Compound & Symmetry & Case & Method & Bulk elastic modulus [GPa] & measured \\
\hline
HT-TbTiGe & - & spin-restricted & r2SCAN & 92 & - \\
NiAgBi$_2$ & P$\bar{3}$m1, no. 164 & - & r2SCAN+rVV10 & 82 & - \\
Fe$_{17}$Ni$_{12}$ & I$\bar{4}$3m, no. 217 & - & r2SCAN & 187 & - \\
Ti$_5$Ni$_3$ & P4/mmm, no. 123 & - & r2SCAN+rVV10 & 157 & - \\
Fe$_3$Ir$_4$ & C2/m, no. 12 & - & r2SCAN & 260 & - \\
Bi$_2$ClF$_5$ & P2$_1$/m, no. 11 & - & r2SCAN+rVV10 & 50 & - \\
MnGaAl & P4/nmm & - & r2SCAN & 108 & - \\
Ba$_4$AsS$_2$ & Cmcm, no. 63 & spin-restricted & r2SCAN & 32 & - \\
Ta3Mo2Os & P-3m1 & - & r2SCAN & 265 & - \\
B$_6$P & R$\bar{3}$m, no. 166 & - & r2SCAN & 207 & bulk modulus = 192 GPa (rhombohedral, alpha-boron related, powder, 300 K, synchrotron X-ray diffraction in diamond anvil cell) \\
MgInGaO$_4$ & Imma, no. 74 & - & r2SCAN & 174 & - \\
Li$_4$MgGe & P6/mmm, no. 191 & - & r2SCAN & 33 & - \\
SrSi7P10 & P1 & - & r2SCAN & 58 & - \\
Ga$_4$Mn$_8$Y & #119 & - & r2SCAN & 55 & - \\
Mg4Rh7As6 & Im-3m & - & r2SCAN & 149 & - \\
Sc$_4$SnS$_2$ & Cmcm, no. 63 & - & r2SCAN & 89 & - \\